Computed values

According to PBEsol, CaZn₃O₄ in I4̄2m (remark: without LO-TO splitting) has a highest zone-center phonon of 526 cm⁻¹. According to PBEsol, sinoite (Si₂N₂O) (+2% biaxial (100) strain at constant perpendicular cell length) (remark: without LO-TO splitting) has a highest zone-center phonon of 1049 cm⁻¹. At the GFN1-xTB (tight binding) level, W2Zr2S3Se5 in P3m1 (remark: doubtful: it relaxed to a cell whose proportions differ from the given one's by over 8%; without LO-TO splitting) shows a highest zone-center phonon of 375 cm⁻¹. At the LDA level, YHF₂ in P4/mmm (remark: without LO-TO splitting) shows a highest zone-center phonon of 1424 cm⁻¹. According to PBEsol, MgW in Cmmm (remark: without LO-TO splitting) has a highest zone-center phonon of 291 cm⁻¹. According to MACE-MPA-0 (machine-learned potential), Li4CSe6O in P31m (remark: doubtful: it relaxed to a cell whose proportions differ from the given one's by over 8%; without LO-TO splitting) has a highest zone-center phonon of 709 cm⁻¹. At the PBEsol level, alpha-Na₂MoO₄ (+0.5% axial strain in the [001] direction) (remark: without LO-TO splitting) shows a highest zone-center phonon of 895 cm⁻¹. Experimentally, unstrained Na2MoO4 (cubic spinel, Fd-3m) has a highest zone-centre phonon of 888 cm⁻¹ (powder, 300 K, Raman spectroscopy). According to Stillinger-Weber (force field), ordered Cd₀.₂Hg₀.₈Te in I4̄m2 (remark: without LO-TO splitting) has a highest zone-center phonon of 193 cm⁻¹. In the lab, Cd0.2Hg0.8Te (alloy, F-43m) shows a highest zone-centre phonon of 154.2 cm⁻¹ (film, 30 K, far-infrared reflectivity). At the PBE+D3(BJ) level, ordered InSe₀.₅S₀.₅ in P3̄m1 (remark: without LO-TO splitting) shows a highest zone-center phonon of 274 cm⁻¹. According to PET-OMAD-S (machine-learned potential), Al₆PAs₅ in P3m1 (remark: without LO-TO splitting) has a highest zone-center phonon of 434 cm⁻¹. According to SevenNet-l3i5+D3(BJ) (machine-learned potential), hexagonal InN ((101̄0) in-plane biaxial strain of +2%) (remark: without LO-TO splitting) has a highest zone-center phonon of 550 cm⁻¹. Experiment gives InN (F-43m) a highest zone-centre phonon of 457 cm⁻¹ (film, Raman scattering). At the LDA level, ordered LiCl₀.₅I₀.₅ in R3̄m ((101̄0) in-plane biaxial strain of -3.6%) (remark: without LO-TO splitting) shows a highest zone-center phonon of 373 cm⁻¹.